Task: estimate the DFT (PBEsol) result for rock-salt TmAs (Fm3̄m) (remark: without LO-TO splitting).
Answer: top optical phonon 171 cm⁻¹

Experimentally, GaSb (F-43m) has a highest zone-centre phonon of 226 cm⁻¹ (by Raman scattering, on a bulk sample).
Q: What does PET-MAD-S 1.6 (machine-learned potential) give for zinc-blende GaSb (F-43m) (on the lattice of GaBi) (remark: without LO-TO splitting)?
A: The top optical phonon is 192 cm⁻¹.

Q: What does MEAM (force field) give for fluorite-type PtAl2 (Fm-3m) (+2% biaxial strain in the (001) plane, other dimensions held) (remark: without LO-TO splitting)?
A: The top optical phonon is 397 cm⁻¹.

Q: What does DFT (PBE) give for Al₂GaInN₄ (P4̄2m) (remark: without LO-TO splitting)?
A: The top optical phonon is 653 cm⁻¹.